Computed values

BaMg$_{5}$Al$_{2}$ (Immm, No. 71) | DFT-r2SCAN | lattice parameter a 4.575 Å | b 8.316 Å | cell parameter along the c axis 11.04 Å
ordered Sr$_{0.5}$Ca$_{0.5}$ZnSn (P3m1, No. 156), (11-20)-oriented surface, 9.3 Å film | DFT-r2SCAN | valence band maximum below the vacuum level 3.59 eV
Fe$_{3}$InSn$_{2}$ (Cmmm, No. 65) | PET-OMat-S (machine-learned potential) (remark: not the ground state) | shear modulus (VRH average) 55.11 GPa | E$_{VRH}$ 138.2 GPa | elastic stiffness coefficient c$_{11}$ 174.9 GPa | elastic stiffness coefficient c$_{12}$ 76.25 GPa | elastic stiffness coefficient c$_{13}$ 36.04 GPa | elastic stiffness coefficient c$_{33}$ 196.5 GPa
ordered Cs$_{0.5}$K$_{0.5}$OsF$_{6}$ (R-3m, No. 166) | DFT (LDA) | maximum local spin moment 1.928 Bohr magnetons
ordered Cd$_{0.25}$Zn$_{0.75}$S (R3m, No. 160) | DFT (LDA) (remark: doubtful: it includes the strain energy of another functional's geometry) | E$_{form}$ -0.83 eV/atom
PdAg$_{2}$ (Pnma, No. 62), (001)-oriented surface, 9.1 Å film | DFT-HSE06 | DOS near E$_{F}$ (about ±0.2 eV) 0.230 states/eV per atom
Mg$_{6}$Pd$_{2}$Cu (P-3m1, No. 164), (11-20)-oriented surface, 6.9 Å film | r²SCAN+SOC | DOS near E$_{F}$ (about ±0.2 eV) 0.468 states/eV per atom
Zr$_{3}$FeCu (C2/m, No. 12), (100)-oriented surface, 7.8 Å film | r²SCAN+rVV10 (remark: doubtful: it includes the strain energy of another functional's geometry) | γ$_{surf}$ 2.01 J m⁻²
HgSn$_{3}$SbAs (P2$_{1}$/m, No. 11), (010)-oriented surface, 8.2 Å film | BEEF-vdW | work function Φ 4.38 eV
CaRuO$_{3}$ (calcium ruthenium trioxide) (R-3c, No. 167), (11-20)-oriented surface, 8.2 Å film | DFT-HSE06 (remark: doubtful) | E$_{vac}$ − E$_{CBM}$ 4.24 eV
RuAl$_{2}$ (Fddd, No. 70) | DFT-HSE06 | computed largest E$_{g}$ near the Fermi energy 0.608 eV | computed highest occupied to lowest unoccupied eigenvalue gap 0.608 eV; vs experiment: band gap 0.3 eV (polycrystal, 95% dense, Arrhenius fit of resistivity above 500 K)
Hf3Co2Cu (P4/mmm), (110) surface, 6.7 Å film | DFT-r2SCAN | mean nearest-neighbour distance 2.623 Å | film thickness t from the outermost nuclear positions 4.552 Å | shortest interatomic distance 2.497 Å